| compound | space group | case | method | remark | result |
|---|---|---|---|---|---|
| Sr–As in 25 nm of Ga20In16N36 | - | - | VASP (HSE06 on PBE+U geometries) | - | trap level above the valence band edge 1.140 eV; log10 of the SRH recombination lifetime -8.35 s; log10 internal QE at 10 A/cm^2 drive -0.411 % |
| rhombohedral lanthanum gallium oxide (12-32) | #167 | - | r²SCAN | - | surface energy σ 1.24 J m⁻² |
| KNaS | Pnma | - | r2SCAN+rVV10 | - | formation energy -1.31 eV per atom |
| lithium bismuthate (LiBiO3) | #12 | - | r2SCAN+rVV10 | - | mass density 6.96 g/cc; crystal binding energy relative to isolated atoms 3.91 eV per atom |
| NaYTa2N4 (001) | #10 | - | GGA-PBE | - | surface energy σ 1.35 J m⁻² |
| LaAlI | R-3m | - | r²SCAN | the magnetic order is undecided | magnetic moment 0.05 μ_B/atom |
| GaAs with 20% GaP, doped with 10^19.05 cm⁻³ Be, grown at 1000 °C with anion share 0.53 | - | - | Our DFT code (r2SCAN) | - | log10 of the hole concentration in cm⁻³ 19.05; decimal logarithm of the solubility in atoms per cubic centimetre 21.05; thermodynamic supersaturation -0.922 eV |
| Mg2Zn5Ge4TeO18 | #143 | pH: 7 | a Pourbaix diagram (r2SCAN, with tabulated energies of ions and oxides) | - | energy above the Pourbaix hull at pH = 7 and E = 1.23 V 0.06 eV per atom; dissolved plus gaseous atom fraction on an O- and H-free basis (pH = 7, E = 1.23 V) 67 %; volume ratio of oxygen-containing solid products to the parent phase at pH 7 and 1.23 V 0.4 |
| cubic LiRhO2 | - | - | HSE | - | calculated band gap 3.37 eV |
| BN: monolayer hexagonal BN with 2 N removed, structure 1198d6 | - | - | r²SCAN | - | E − E_start -3.48 eV |
| RbAcMo2O8 | #82 | - | GGA-PBEsol | - | volume 15.8 Å³ per atom |
| Ag/Ag(100) at +2% strain, 260 K and 0.05 ML/s | - | - | GGA-PBE | - | step-descent barrier 0.453 eV |
| CaLaGe3 | #63 | - | a learned potential, harmonic, on a structure that the potential relaxed and DFT didn't | - | lowest Γ-point optical phonon frequency from a machine-learned potential (negative if imaginary) 45 cm⁻¹; MLIP highest zone-center phonon frequency without the non-analytical correction 229 cm⁻¹; minimum phonon frequency over cell-doubling q-points with a machine-learned interatomic potential (negative values denote imaginary frequencies) 26 cm⁻¹; largest imaginary phonon frequency from a machine-learning potential (given as negative, 0 if none) 0 cm⁻¹; highest phonon frequency from a machine-learned interatomic potential 231 cm⁻¹; MLIP-predicted mean phonon wavenumber 137 cm⁻¹ |
| LaTiGe | I4/mmm | - | r2SCAN+rVV10 | - | maximum magnetic moment on an individual atom 1.03 μ_B; Js 0.33 T; absolute DOS spin polarization at EF 49 %; lowest energy among non-FM spin configurations, referenced to FM 62 meV per magnetic atom |
| aluminum oxide iodide (AlOI) | #29 | - | r2SCAN+D4 | - | volume 22.8 Å³ per atom |
| LiZnAlF6 | #3 | - | r²SCAN | - | volume 9.9 Å³ per atom |
| ThTeClF | P21/m | - | r2SCAN+D4 | - | formation energy -2.72 eV per atom |
| Ru: the Ru(0001) surface with 1 C, 2 N and 2 H added, structure 06a452 | - | - | Our DFT code (PBEsol) | - | E − E_start -0.28 eV |
| SrAl2H2 (0001) | #164 | - | r2SCAN+rVV10 | - | surface energy σ 0.88 J m⁻² |
| cesium stannate (Cs2SnO3) | #63 | - | vdW-DF-cx | - | formation energy -1.72 eV per atom |
| ZrN on 2.3 nm HfO2 and 0.7 nm SiO2, cap plane with 2 Al and 1 Zr, oxygen plane with 3 vacant, contact plane with 4 vacant, second plane with 2 O | - | - | Our DFT code (LDA) | - | Vth 0.388 V; channel charge Qch/q 4.16 10¹²/cm²; WF_eff 4.60 eV; W_sep 6.72 J m⁻² |
| Li2CdSnSe4 | #31 | - | r2SCAN+rVV10 | - | hydrogenic donor binding energy 49.24 meV; effective Bohr radius of a hydrogenic donor 18.2 Å; static dielectric constant for point-charge screening 8.1 |
| ScTiN2 (100) | #227 | - | r²SCAN | - | ΔE‡_diss(H2*, r²SCAN) 0.72 eV; energy barrier for dissociating gaseous H2 on the surface (r²SCAN) 0.61 eV; dissociative chemisorption energy of H2 with fragments on neighbouring sites at the r²SCAN level 0.56 eV; r2SCAN saddle-point energy for H2 dissociation 0.61 eV; molecular H2 adsorption energy (DFT, r2SCAN) -0.11 eV |
| Mo4ZnB4 | #115 | - | r2SCAN+rVV10 | - | formation energy -0.45 eV per atom |